| Crystal | Space group | Theory | Result | lab value |
|---|---|---|---|---|
| orthorhombic CrVO<sub>4</sub>(001) surface | - | r²SCAN+U+rVV10 | E<sub>surf</sub> 1.32 J/m² | - |
| triclinic Fe<sub>3</sub>Al<sub>3</sub>Ge<sub>2</sub> | P-1 | r2SCAN | net magnetization 0.00 μB per atom | - |
| tetragonal SnSe<sub>2</sub> | I4/mcm | r²SCAN+rVV10 | shear modulus G 21 GPa; E 55 GPa | - |
| monoclinic Lu<sub>2</sub>WO<sub>6</sub> | P2/c | r2SCAN | atomic volume 11.9 Å3/atom | volume 11.96 Å³/atom (300 K, diffraction) |